First-principles data

Task: estimate the DFT-PBEsol result for Cs2AgSbBr6 [P4/mmm] (P4/mmm site ordering, fraction of unlike pairs = 33%).
Answer: cell volume per atom 34.5 Å³ per atom

Task: estimate the MS2 result for BaAl2Si2O8 [P-3] (remark: doubtful: it includes the strain energy of another functional's geometry).
Answer: ΔE_f -2.99 eV/atom
As measured, BaAl2Si2O8 (phase not stated) has a formation enthalpy of -4222.1 kJ/mol (298 K).

Q: What does PET-OMat-S (machine-learned potential) give for CrCo3 [R-3m]?
A: The modulus of rigidity (Hill average) is 93.64 GPa, the isotropic Young's modulus in the Voigt–Reuss–Hill (VRH) scheme is 235.5 GPa, the elastic constant C11 is 309.9 GPa, the elastic constant C12 is 114.7 GPa, the elastic constant C13 is 57.40 GPa and the elastic constant C33 is 379.2 GPa.

Task: estimate the SCAN result for HgTe [F-43m] (remark: without LO-TO splitting).
Answer: highest optical phonon frequency at Γ 92 1/cm
When HgTe (zinc blende, F-43m) is measured, the highest zone-centre phonon is 116 cm⁻¹ (film, 1.5 K, resonant Raman scattering).

Q: What does HSEsol give for InGa3N4 [P3m1]?
A: The calculated band gap E_g is 1.64 eV.
In the lab, InGa3N4 (alloy, P63mc) shows a band gap of 2.55 eV (film, 105 nm, 295 K, optical transmission).

Q: What does PBE+D3(BJ) give for W4S3Se5 [P3m1] (under biaxial strain of -2% in the (0001) plane)?
A: The lattice parameter a is 3.164 Å, the c is 25.26 Å, the ρ is 9.299 g/cm³, the nearest-neighbor distance averaged over all atoms is 2.471 Å, the shortest center-to-vertex distance in the Se coordination polyhedron is 2.515 Å and the largest Se–ligand distance in the first coordination shell is 2.522 Å.

Task: estimate the DFT-r2SCAN result for SrB6 [Pm-3m] (-2.4% uniaxial strain along [110]).
Answer: total energy per atom referenced to zero strain 5.098 meV atom⁻¹ and σ (uniaxial, tension positive) -5.838 GPa

Q: What does DFT-PBE give for Ge3SSeTe [Cm] (+2.4% [001] uniaxial strain)?
A: The cell volume per atom is 25.3 Å³ per atom.

Task: estimate the DFT (LDA) result for Ce3Ga [Pm-3m].
Answer: density of states within about 0.2 eV of the Fermi energy 3.048 states/eV per atom and mean carrier speed at the Fermi energy 1.476 10⁵ m/s

Q: What does rev-vdW-DF2 give for Cd2SSe [Amm2]?
A: The ρ is 6.038 g/cm³, the nearest-neighbor distance averaged over all atoms is 2.683 Å, the lattice parameter a is 3.891 Å, the b-axis lattice constant is 3.819 Å, the c is 12.43 Å and the mean bond length between the Cd site and its 5 nearest neighbours is 2.743 Å.

Task: estimate the rSCAN result for HfWTi2Si4 [Pm] (under biaxial strain of +3% in the (010) plane).
Answer: density of states within about 0.2 eV of the Fermi energy 0.491 states/eV per atom

Task: estimate the DFT (LDA) result for CsCl-type CaPd.
Answer: density of states within about 0.2 eV of the Fermi energy 0.388 states/eV per atom, directionally averaged bare plasma frequency 4.700 eV and orientation-averaged ρλ product 16.46 10⁻¹⁶ Ω m²

Q: What does DFT-PBE give for FePtNi6 [Pmm2] (under biaxial strain of -0.5% in the (001) plane)?
A: The calculated band gap E_g is 0.00 eV.

Q: What does DFT-PBEsol give for YAlGa2N4 [I-4] (+0.8% [001] uniaxial strain)?
A: The calculated smallest direct gap is 2.492 eV.

Q: What does DFT-PBE give for InGaPSb [R3m] (-1.6% [0001] uniaxial strain)?
A: The density of states within about 0.2 eV of the Fermi energy is 0.142 states/eV per atom.

Task: estimate the PBE+D3(BJ) result for TiS3 [P21/m].
Answer: lattice parameter a 4.898 Å, b-axis lattice constant 3.375 Å, c 8.666 Å, ρ 3.366 g/cm³, nearest-neighbor distance averaged over all atoms 2.247 Å and conventional unit cell angle β 97.14 degrees
Measurements on TiS3 (P21/m) find a = 4.968, b = 3.401, c = 8.81 Å (295 K, powder X-ray diffraction, on the paper's own axes) and a density of 3.25 g/cm³ (x-ray).

Task: estimate the DFT-r2SCAN result for WRuSi4 [C2/m].
Answer: density of states within about 0.2 eV of the Fermi energy 0.305 states/eV per atom

Q: What does DFT-PBE give for CaCr2PAs [P3m1] (4 GPa)?
A: The net magnetic moment μ is 0.05 μB per atom.

Q: What does rev-vdW-DF2 give for MoO3 [Cmcm]?
A: The cell volume per atom is 12.7 Å³ per atom.
Experimentally, MoO3 (Pnma) has a volume of 12.69 Å³/atom (diffraction).

Task: estimate the MACE-MPA-0 (machine-learned potential) result for Li2TiWO6 [R3] (+2.4% uniaxial strain along [0001]).
Answer: total energy per atom referenced to zero strain 3.205 meV atom⁻¹ and σ (uniaxial, tension positive) 4.094 GPa

Task: estimate the SCAN result for BaSrHfPbO6 [F-43m].
Answer: cell volume per atom 14.7 Å³ per atom

Q: What does PET-OMAD-S+D3(BJ) (machine-learned potential) give for MgGeN2 [R3m]?
A: The lowest ω_opt(Γ) (< 0 if imaginary) is 134.8 1/cm.

Q: What does RPBE give for an ultrathin sheet of TaWS3Se (uniaxially strained in-plane by +2%, normal to a shortest lattice vector) (remark: doubtful)?
A: The work function φ is 5.49 eV.

Task: estimate the r2SCAN+rVV10 result for HfTi3Si4 [P21/m] (remark: doubtful: it includes the strain energy of another functional's geometry).
Answer: ΔE_f -0.82 eV/atom

Q: What does PBE+D3(BJ) give for Te [C2/m] (remark: doubtful: it relaxed to a cell whose proportions differ from the given one's by over 8%)?
A: The cell volume per atom is 31.7 Å³ per atom.
Experimentally, Te (P3121) has a volume of 33.94 Å³/atom (diffraction).

Q: What does DFT-PBEsol give for TlGaTe2 [R-3m] (remark: without LO-TO splitting)?
A: The highest optical phonon frequency at Γ is 146 1/cm.

Q: What does optB88-vdW give for InGaS2 [P-3m1] (remark: without LO-TO splitting)?
A: The highest optical phonon frequency at Γ is 315 1/cm.

Q: What does SevenNet-l3i5 (machine-learned potential) give for CSi9 [I-4m2]?
A: The ΔE_f is 0.15 eV/atom.

Task: estimate the revTPSS result for Hf3Co4Ni2Si6 [F222] (-0.5% biaxial strain in the (001) plane).
Answer: density of states within about 0.4 eV of the Fermi energy 0.611 states/eV per atom

Task: estimate the PW91 result for Al2NP [P3m1] (+2.4% [1-100] uniaxial strain) (remark: doubtful: the k-mesh, or the interpolation on it, may be too coarse; without LO-TO splitting).
Answer: highest optical phonon frequency at Γ 628 1/cm

Q: What does DFT-PBEsol give for CdZnTe2 [R3m] (under biaxial strain of -3% in the (0001) plane)?
A: The strain component in the direction normal to (0001) is 2.229 %.

Task: estimate the MACE-MPA-0+D3(BJ) (machine-learned potential) result for MgTiO3 [P4mm] (remark: without LO-TO splitting).
Answer: highest optical phonon frequency at Γ 838 1/cm
Experiment gives MgTiO3 (R-3) a highest zone-centre phonon of 714 cm⁻¹ (powder, 293 K, Raman spectroscopy).